{"formula": "Al2O3", "sg": "R-3", "case": "(11-20) surface, 9.7 Å film", "xc": "PBE", "electron affinity [eV]": 3.67, "expt.": "Al2O3 (phase not stated): electron affinity = 1.92 eV"}
{"formula": "HfZrS3Se", "sg": "#156", "case": "substitutional antimony impurity at the selenium site (next to 3 Hf), substitution level 1/6", "xc": "MACE-MPA-0+D3(BJ) (machine-learned potential)", "substitution energy [eV]": 2.30}
{"formula": "ilmenite-type ZnTiO3", "sg": "#148", "case": "(0001) slab, film 4.6 angstroms in thickness", "xc": "HSEsol", "ionization potential [eV]": 6.97}
{"formula": "RhPb2", "sg": "I4/mcm", "case": "(101) surface, 4.4 Å film", "xc": "r2SCAN", "work function [eV]": 4.13}
{"formula": "SiC", "sg": "#119", "case": "substitutional antimony impurity at the silicon site, (001)-oriented, in-plane biaxial strain of +0.5%, 1 of 16 sites doped", "xc": "LDA", "remark": "doubtful: it includes the strain energy of another functional's geometry", "substitution energy [eV]": 4.22}
{"formula": "Al4N3P", "sg": "#6", "case": "neutral antisite nitrogen on the phosphorus sublattice, +1.5% biaxial epitaxial strain on (001) (ordered-phase indexing), 32-atom simulation cell, elemental phases as reference", "xc": "SevenNet-l3i5 (machine-learned potential)", "ΔE_f [eV]": -2.31}
{"formula": "CaHgF4", "sg": "#65", "case": "(010) slab, film 11.1 angstroms in thickness", "xc": "rSCAN", "electron affinity [eV]": 5.13}
{"formula": "ThCr2Si2-type LaCo2P2", "case": "(101) slab, film 7.1 angstroms in thickness", "xc": "PBE", "work function [eV]": 3.99}
{"formula": "In2Ga2As3Sb", "sg": "#160", "case": "substitutional magnesium impurity at the indium site (next to 4 As), substitution level 1/8", "xc": "PET-OMat-S (machine-learned potential)", "substitution energy [eV]": -0.26}
{"formula": "zinc-blende SnGe", "case": "(110) slab, slab thickness 11.0 Å, H-passivated", "xc": "PBEsol", "ionization potential [eV]": 4.45}
{"formula": "ZnO", "case": "(10-10) film, about 14 Å thick", "xc": "r2SCAN", "electron affinity [eV]": 4.81}
{"formula": "Al2Pd3", "sg": "I4/mmm", "case": "neutral Al vacancy, 25-atom cell, Al-rich", "xc": "MACE-MPA-0 (machine-learned potential)", "ΔE_f [eV]": 2.16}
{"formula": "Li2ZrMoO6", "sg": "#148", "xc": "LDA", "elastic tensor component C13 [GPa]": 109.5, "elastic tensor component C33 [GPa]": 252.6, "elastic tensor component C44 [GPa]": 92.91, "ν (Hill average)": 0.263, "longitudinal sound velocity v_l (polycrystalline) [km s⁻¹]": 7.347, "polycrystalline transverse sound velocity [km s⁻¹]": 4.166}
{"formula": "CuSe2", "sg": "#58", "case": "(100) slab, film 9.9 angstroms in thickness", "xc": "LDA", "work function [eV]": 5.05}
{"formula": "TiSnSe4", "sg": "P2/m", "case": "P substituting for Se (next to 1 Sn and 2 Ti), 1 in 16", "xc": "LDA", "substitution energy [eV]": 1.31}
{"formula": "TaSi2", "case": "(001)-oriented film, thickness: approx. 8 Å", "xc": "PBEsol", "lattice constant a [Å]": 3.256, "average nearest-neighbor distance [Å]": 2.551, "thickness t measured between outermost atomic centres [Å]": 6.355}
{"formula": "Sb4Se3Te3", "sg": "Pm", "case": "neutral Te-on-Se antisite (site 1 of 6), 40-atom cell, from the pure elements", "xc": "LDA", "remark": "doubtful: it includes the strain energy of another functional's geometry", "ΔE_f [eV]": 0.21}
{"formula": "fcc Co", "xc": "PBEsol", "electronic density of states near the Fermi level (within about 0.2 eV) [states/eV per atom]": 1.139, "mean Fermi speed [10⁵ m/s]": 3.767, "spin polarisation near the Fermi level [%]": -74.10, "maximum site-projected spin moment [Bohr magnetons]": 1.631, "expt.": "Co (cubic close-packed (fcc), nanocrystalline, Fm-3m): ordered moment = 1.8 μB (film, 21.6 nm, for Co, 300 K, SQUID magnetometry)"}
{"formula": "BAs", "case": "neutral As vacancy in a sheet, 32-atom cell", "xc": "PBE0@PBE", "theoretical widest DOS gap near the Fermi level E_F [eV]": 1.746, "theoretical E_gap (HOMO-LUMO) [eV]": 1.746, "total spin magnetic moment of the cell [Bohr magnetons]": 1, "maximum site-projected spin moment [Bohr magnetons]": 0.163}
{"formula": "TaMoS4", "sg": "#187", "case": "substitutional chlorine impurity at the sulfur site (next to 3 Ta), -1% equibiaxial strain parallel to (0001), Cl doping level 25%", "xc": "PBE+D3(BJ)", "lattice constant a [Å]": 3.194, "c-axis lattice parameter [Å]": 12.26, "average nearest-neighbor distance at the 3-coordinate dopant site [Å]": 2.516, "ΔV/V (per-atom volumes) [%]": 1.921}
{"formula": "MgCd2Se3", "sg": "#186", "case": "(10-10) slab, film 7.5 angstroms in thickness", "xc": "HSE06@PBE", "ionization potential [eV]": 6.41}
{"formula": "Sr2VO4", "case": "(001)-oriented film, ~13 Å thick, outermost Sr replaced by Pb", "xc": "PBEsol", "average nearest-neighbor distance [Å]": 2.105, "thickness t measured between outermost atomic centres [Å]": 10.17, "substituent–host nearest-neighbor distance in the film [Å]": 2.671}
{"formula": "AgGaSeTe", "sg": "#156", "case": "(11-20) slab, film 9.6 angstroms in thickness", "xc": "PBE+D3(BJ)", "ionization potential [eV]": 5.24}
{"formula": "ZrTiN2", "sg": "#59", "case": "(010) slab, film 8.9 angstroms in thickness", "xc": "PBE", "electronic density of states near the Fermi level (within about 0.2 eV) [states/eV per atom]": 0.445}
{"formula": "ScAlN2", "sg": "#123", "case": "(110) slab, film 4.3 angstroms in thickness", "xc": "PBEsol", "average nearest-neighbor distance [Å]": 2.040, "geometric slab thickness excluding atomic radii [Å]": 2.263, "separation of the closest pair of atoms [Å]": 1.932}
{"formula": "Sc5InN6", "sg": "#65", "case": "(010) slab, film 20.5 angstroms in thickness", "xc": "PBE", "ionization potential [eV]": 3.92}
{"formula": "GaAs", "case": "(110) slab, film 12.2 angstroms in thickness", "xc": "PET-OMat-S (machine-learned potential)", "E_surf [J/m^2]": 0.55, "expt.": "surface energy = 0.86 J/m² (zinc-blende, (110) face)"}
{"formula": "GeSiO4", "sg": "#20", "case": "neutral oxygen vacancy defect (site 1 of 2), 24-site supercell", "xc": "PBE", "theoretical widest DOS gap near the Fermi level E_F [eV]": 4.184, "theoretical E_gap (HOMO-LUMO) [eV]": 4.184}
{"formula": "Zr4Ti2NbMoSi8", "sg": "#8", "xc": "r2SCAN", "electronic density of states near the Fermi level (within about 0.4 eV) [states/eV per atom]": 0.445}
{"formula": "RbOs2O6", "sg": "I41/amd", "case": "Bi substituting for Os, 1 in 8", "xc": "PBEsol", "lattice constant a [Å]": 7.237, "c-axis lattice parameter [Å]": 10.29, "average nearest-neighbor distance at the 6-coordinate dopant site [Å]": 2.212, "ΔV/V (per-atom volumes) [%]": 3.150}
{"formula": "ScAgP2S6", "sg": "#163", "xc": "LDA", "ΔH_f [eV atom⁻¹]": -0.81}
{"formula": "Hf2CO", "sg": "#166", "case": "neutral native oxygen interstitial, 28-site supercell", "xc": "PBE", "electronic density of states near the Fermi level (within about 0.4 eV) [states/eV per atom]": 0.217}